Lattice constant a, by material and method

### dolomite CaMg(CO3)2
| source | value | notes |
|---|---|---|
| lab | 4.803 Å | dolomite, single crystal, X-ray diffraction |
| lab | 4.81 Å | dolomite |
| lab | 4.84 Å | dolomite |
| PBE0 | 4.808 Å | calculated |
| DFT (PBEsol) | 4.818 Å | calculated |
| DFT-LDA | 4.761 Å | calculated |
| DFT (PBE) | 4.854 Å | calculated |
| r²SCANh | 4.798 Å | calculated |
| BEEF-vdW | 4.871 Å | calculated |
| r2SCAN meta-GGA | 4.81 Å | calculated |
| HSE06 hybrid DFT | 4.809 Å | calculated |

### Chevrel-phase UMo6S8
| source | value | notes |
|---|---|---|
| lab | 9.05 Å | rhombohedral, hexagonal axes |
| DFT (PBEsol) | 8.873 Å | calculated |

### Nb3Ga2 (P4/mbm)
| source | value | notes |
|---|---|---|
| lab | 6.922 Å | diffraction |
| DFT (PBEsol) | 6.875 Å | calculated |
| r2SCAN meta-GGA | 6.901 Å | calculated |
| DFT (PBE) | 6.945 Å | calculated |

### La3SnN (Pm-3m)
| source | value | notes |
|---|---|---|
| lab | 5.095 Å | cubic antiperovskite |
| lab | 5.095 Å | X-ray powder diffraction |
| r2SCAN meta-GGA | 5.111 Å | calculated |